First-principles data

crystal & symmetry & system & theory & remark & V/N [Å^3/atom] & expt. \\
\hline
Al$_{3}$GaAs$_{4}$ (aluminum gallium arsenide) & #215 & - & revPBE+D3(BJ) & - & 22.3 & - \\
Sc$_{5}$Al$_{3}$N$_{8}$ (scandium aluminum nitride) & #166 & ε_[1$\bar{1}$00] = -3%, uniaxial & r2SCAN & - & 10.1 & - \\
TaWO$_{4}$ (tantalum tungsten oxide) & #113 & - & r2SCAN & - & 11.5 & - \\
SrCaMoWO$_{8}$ & #82 & - & PET-MAD-S 1.6 (machine-learned potential) & - & 13.8 & - \\
Ga$_{2}$AlAs$_{3}$ (gallium aluminum arsenide) & #156 & - & GFN1-xTB (tight binding) & - & 23.2 & - \\
In$_{2}$AsP & #115 & under biaxial strain of -2.4% in the (001) plane & PBEsol & - & 26.1 & - \\
Fe$_{4}$Co$_{3}$Ni intermetallic & #229 & ε_[111] = -1%, uniaxial & PBE & - & 11.4 & - \\
BaSrRu$_{2}$O$_{6}$ (barium strontium ruthenium oxide) & #38 & under biaxial strain of +1.2% in the (001) plane & MACE-MPA-0 (machine-learned potential) & - & 13.4 & - \\
Hf$_{2}$SnGeO$_{8}$ & #71 & external pressure of 5 GPa & MACE-MPA-0 (machine-learned potential) & - & 11.6 & - \\
AgGeAs & #131 & - & PBEsol & - & 21.9 & - \\
Mn$_{2}$Mo intermetallic & #194 & - & PBE & - & 12.4 & - \\
Ti2MoIrSi4 & Pm & -4.5% biaxial strain in the (001) plane & PET-MAD-S 1.6 (machine-learned potential) & - & 14.0 & - \\
CdHgS2 & P-4m2 & +1% uniaxial strain along [110] & PBEsol & - & 25.2 & - \\
Si$_{4}$GeSn$_{3}$ & #3 & under biaxial strain of -3% in the (001) plane & MACE-MPA-0 (machine-learned potential) & - & 25.3 & - \\
GeVCSn & Pmm2 & - & MACE-MPA-0 (machine-learned potential) & doubtful: it relaxed to a cell whose proportions differ from the given one's by over 8% & 18.2 & - \\
monoclinic Cr$_{3}$Se$_{4}$ & - & - & PBE & - & 20.0 & - \\
tetragonal PbTiO$_{3}$ & - & - & PET-MAD-S 1.6 (machine-learned potential) & doubtful: it relaxed to a cell whose proportions differ from the given one's by over 8% & 13.1 & volume 12.68 Å³/atom (298 K, diffraction) \\
cuprite (Cu$_{2}$O) & - & under biaxial strain of +2.4% in the (111) plane & rigid-ion Morse (force field) & - & 13.2 & unstrained Cu2O (Pn-3m): volume 12.96 Å³/atom (diffraction) \\
ErNb intermetallic & #187 & - & PET-OMat-S (machine-learned potential) & - & 23.0 & - \\
Ge-I & - & - & r2SCAN & - & 22.9 & volume 22.64 Å³/atom (298 K, diffraction) \\
Ti$_{2}$MoAlC$_{2}$ (titanium molybdenum aluminum carbide) & #186 & external pressure of 5 GPa & PBE & - & 12.1 & - \\
ZrSiC$_{2}$ & #186 & under biaxial strain of +2.4% in the (0001) plane & PET-OMAD-S+D3(BJ) (machine-learned potential) & - & 13.4 & - \\
Zn$_{2}$SSe & #156 & under biaxial strain of -1.2% in the (0001) plane & PBEsol & - & 20.4 & - \\
PdPb$_{2}$ intermetallic & #140 & under biaxial strain of +3% in the (001) plane & r2SCAN & - & 24.5 & unstrained PdPb2 (I4/mcm): volume 22.95 Å³/atom (diffraction) \\
HgZn7SeTe7 & Pm & +2% uniaxial strain along [001] & PET-OMat-S (machine-learned potential) & - & 30.0 & - \\
CuAu-ordered Ga2AsSb & P-4m2 & -1.2% biaxial strain in the (001) plane & r2SCAN+SOC & - & 25.4 & - \\
ZnSiN$_{2}$ & #160 & under biaxial strain of +1.6% in the (0001) plane & PBE & - & 11.1 & - \\
Al$_{2}$O$_{3}$ (aluminum oxide) & #160 & - & PBE+D3 & doubtful & 9.2 & Al2O3 (R-3c): volume 8.48 Å³/atom (diffraction) \\
Mg$_{3}$CdO$_{4}$ (magnesium cadmium oxide) & #12 & - & MACE-MPA-0 (machine-learned potential) & - & 10.7 & - \\
PtGeSeTe & #123 & - & PBEsol & - & 20.7 & - \\
Ga2PAs & R3m & - & PBEsol & - & 21.4 & - \\
PdPtGeSi & #6 & under biaxial strain of +1% in the (001) plane & SevenNet-0 (machine-learned potential) & - & 16.1 & - \\